First-principles data

KZnSb (No. 187); PET-OMat-S (machine-learned potential); cell volume per atom: 32.6 Å³/atom [experimental value: KZnSb (P63/mmc): volume = 31.24 Å³/atom (diffraction)]